DFT results

GeSi5 in C222, no. 21, ε_biax = +3% in the (001) plane
functional: PBE0
calculated E_gap: 1.2 eV

lead metastannate in C2/m, no. 12, ε_biax = +0.75% in the (001) plane
functional: hybrid DFT (HSE06)
remark: doubtful: the k-points may have missed a band edge, or a crossing of bands
calculated E_gap: 3.1 eV
experiment: unstrained PbSnO3 (Fd-3m): band gap = 2.8 eV (powder, UV-vis diffuse reflectance)